{"compound": "(100) tetragonal zirconia surface", "system": "7.2 Å thin film", "method": "HSE06@PBE", "ionization potential [eV]": 7.07}
{"compound": "AlNiCuAg", "space_group": "F4̄3m, cubic", "system": "neutral Cu vacancy defect, 32-atom simulation cell", "method": "DFT (LDA)", "density of states within about 0.4 eV of the Fermi level [states/eV per atom]": 0.433}
{"compound": "Li2AuGa", "space_group": "F-43m", "system": "(110) surface, 4.4 Å film", "method": "DFT-PBEsol", "density of states within about 0.2 eV of the Fermi level [states/eV per atom]": 0.282}
{"compound": "Al₉Fe₂Ba", "space_group": "P6/mmm, hexagonal", "system": "Ga dopant on a Fe site, 1/4 substitution", "method": "DFT (LDA)", "remark": "doubtful: it includes the strain energy of another functional's geometry", "substitution energy [eV]": 1.94}
{"compound": "MnFe2Ni3", "space_group": "Pmmm", "method": "DFT-PBEsol", "volume [Å³ per atom]": 10.7}
{"compound": "(100) VScSr₂O₆ surface", "space_group": "I4/m, tetragonal", "system": "8.3 Å thin film", "method": "DFT-PBEsol", "surface energy [J/m²]": 0.98}
{"compound": "AgO4I", "space_group": "I41/a", "system": "(001) surface, 11.7 Å film", "method": "DFT-PBE", "remark": "doubtful", "density of states within about 0.2 eV of the Fermi level [states/eV per atom]": 0.090}
{"compound": "naquite (iron monosilicide)", "system": "neutral antisite Si on the Fe sublattice, supercell of 32 atoms, under iron-rich conditions", "method": "LAK", "remark": "doubtful: it includes the strain energy of another functional's geometry", "defect formation energy [eV]": 1.61}
{"compound": "CaMgRh4O8", "space_group": "F-43m", "method": "DFT-PBE", "remark": "doubtful", "mean electronic relative permittivity": 7.069}
{"compound": "VBiSe₄", "space_group": "P6̄m2, hexagonal", "system": "Pb dopant on a Bi site, 1/4 substitution", "method": "PBE+D3(BJ)", "density of states within about 0.4 eV of the Fermi level [states/eV per atom]": 0.623, "spin polarisation near the Fermi level [%]": -6.93, "net spin moment of the cell [μB]": 3.872, "largest spin moment on one atom [μB]": 0.976}
{"compound": "FeCo2", "space_group": "P-3m1", "method": "DFT-PBE", "lattice constant a [Å]": 2.515, "lattice constant c [Å]": 6.195, "density [g/cm³]": 8.500, "mean distance to the nearest neighbour [Å]": 2.488, "shortest distance between two atoms [Å]": 2.474}
{"compound": "(110) zinc blende titanium carbide surface", "system": "8.3 Å thin film", "method": "DFT-HSE06", "remark": "doubtful: the step to a band edge, which was taken from another method's bands, may not hold here", "calculated band gap [eV]": 0.73}
{"compound": "AuAgIn", "space_group": "F-43m", "system": "Mg substituting for In, 1 in 8", "method": "DFT-PBEsol", "lattice constant a [Å]": 6.364, "mean distance from the doped site to its 4 nearest neighbours [Å]": 2.751, "change in volume per atom [%]": -0.240}
{"compound": "(100) orthorhombic osmium diboride surface", "system": "8.6 Å thin film", "method": "PET-MAD-S 1.6 (machine-learned potential)", "surface energy [J/m²]": 2.71}
{"compound": "Ga₂NAs", "space_group": "P3m1, trigonal", "system": "neutral N vacancy defect, relative to the pure elements, supercell of 36 atoms", "method": "DFT-PBE", "defect formation energy [eV]": 0.05}
{"compound": "SiO2", "space_group": "Pna21", "system": "(100) surface, 10.2 Å film", "method": "revPBE", "electron affinity [eV]": 4.26, "lab value": "SiO2 (amorphous): electron affinity 0.9 eV (300 K, approximate)"}
{"compound": "SnTi₂ZrS₈", "space_group": "P2, monoclinic", "system": "two-dimensional (2D) nanosheet, 1 monolayer", "method": "rev-vdW-DF2", "remark": "doubtful: the cell's symmetry or starting geometry may have kept it from a lower structure", "electron affinity [eV]": 6.16}
{"compound": "(100) ZnNaAs surface", "space_group": "P4/nmm, tetragonal", "system": "8.2 Å thin film", "method": "DFT-PBEsol", "electron affinity [eV]": 3.25}
{"compound": "Ni3S2", "space_group": "R32", "system": "(0001) surface, 9.3 Å film", "method": "MACE-MPA-0 (machine-learned potential)", "surface energy [J/m²]": 1.17}
{"compound": "α-tin selenide", "system": "two-dimensional (2D) nanosheet, 3 monolayers", "method": "HSE06@PBE", "ionization potential [eV]": 4.61, "lab value": "SnSe (orthorhombic (GeS-type, Pnma)): ionisation energy 4.92 eV ((100) face, XPS secondary cut-off)"}
{"compound": "AgBiMo2O8", "space_group": "I-4", "system": "W substituting for Mo (site 1 of 2), 1 in 4", "method": "HSE03", "calculated widest gap near the Fermi level [eV]": 3.078, "calculated gap between filled and empty levels [eV]": 3.078}
{"compound": "In3P2As", "space_group": "P3m1", "system": "neutral In vacancy (next to 4 P), 24-atom cell, from the pure elements", "method": "MACE-MPA-0 (machine-learned potential)", "defect formation energy [eV]": 3.07}
{"compound": "B6As", "space_group": "R-3m", "system": "C substituting for B (next to 6 B), 1 in 24", "method": "RPBE+D3", "remark": "doubtful: it includes the strain energy of another functional's geometry", "substitution energy [eV]": 2.97}
{"compound": "(101̄1) rhombohedral bismuth surface", "system": "18.6 Å thin film", "method": "DFT-PBEsol", "calculated band gap [eV]": 0.00, "lab value": "bulk Bi (R-3m): smallest direct gap 0.01 eV (semimetal, gap at L point, approximate)"}